DFT results

compound & symmetry & system & measured & theory & result \\
\hline
Ba$_4$Zr$_3$O$_{10}$ & I4/mmm & - & - & rigid-ion Morse (force field) & elastic stiffness constant C$_{44}$ 45.71 GPa; Hill-averaged Poisson ratio 0.278; aggregate compressional wave velocity V$_P$ 6.274 km s⁻¹; transverse sound velocity v$_t$ of the polycrystalline aggregate 3.477 km s⁻¹; elastic-constant Debye temperature T$_D$ 460.4 K \\
Sn$_4$Si$_3$Ge & P3m1 & ε$_{biax}$ = -1.5% in the (0001) plane & - & DFT-HSE06 & calculated E$_g$ 0.8 eV \\
Au$_7$Ni$_2$In$_2$ & Immm & - & - & DFT-r2SCAN & cell volume per atom 18 Å^3/atom \\
Ga$_3$NSb$_2$ & P3m1 & - & - & DFT-r2SCAN & density of states within about 0.4 eV of the Fermi energy 0.184 states/eV per atom \\
MgCo2BiO6 & R3 & at 4 GPa & - & DFT-r2SCAN & density of states within about 0.2 eV of the Fermi energy 0.373 states/eV per atom \\
dhcp aluminium & P6$_3$/mmc & ε$_{biax}$ = +2.25% in the (0001) plane & unstrained Al (Fm-3m): volume = 16.41 Å³/atom (diffraction) & DFT-PBEsol & cell volume per atom 17 Å^3/atom \\
Nb$_6$MoPd & Cmmm & - & - & r2SCAN-L & density of states within about 0.2 eV of the Fermi energy 0.794 states/eV per atom \\
rhombohedral FeO3Tl & R-3, rhombohedral & +0.75% [1-100]/[11-20] shear strain & - & DFT (LDA) & net spin moment 0.0 μB/atom \\
Cs2Li2ZrSe4 & C222 & - & - & DFT (LDA) & calculated smallest direct gap 2.423 eV \\
V$_3$IrN & Pm$\bar{3}$m & - & - & DFT-PBEsol & cell volume per atom 12 Å^3/atom \\
LaRuMnSi$_2$ & I$\bar{4}$m2 & - & - & DFT-r2SCAN & density of states within about 0.2 eV of the Fermi energy 0.323 states/eV per atom; spin polarization P close to the Fermi level 28.25 %; modulus of rigidity (Hill average) 78.09 GPa; Young's modulus E in the Hill approximation 192.6 GPa; elastic stiffness constant C$_{11}$ 221.1 GPa; elastic stiffness constant C$_{12}$ 82.80 GPa \\
1T-ZrTe2 & P-3m1 & +2% uniaxial strain along [11-20], other dimensions held & - & HSE06+D3(BJ) & calculated E$_g$ 0.0 eV \\
Au$_2$InAsSe$_4$ & I$\bar{4}$ & fixed Au$_2$GaAsSe$_4$ cell & - & DFT-r2SCAN & electron effective mass m* 0.25 m0 \\
Pd$_2$Ge$_3$ & P6$_3$/mmc & - & - & PET-OMAD-S (machine-learned potential) & cell volume per atom 17 Å^3/atom \\
cubic ScPb$_2$TaO$_6$ & Fm$\bar{3}$m & P = 3 GPa & - & DFT-r2SCAN & electron effective mass m* 0.29 m0 \\
Pd$_8$Te & I4/mmm & +1.5% [110] uniaxial strain & - & BEEF-vdW & density of states within about 0.2 eV of the Fermi energy 1.037 states/eV per atom \\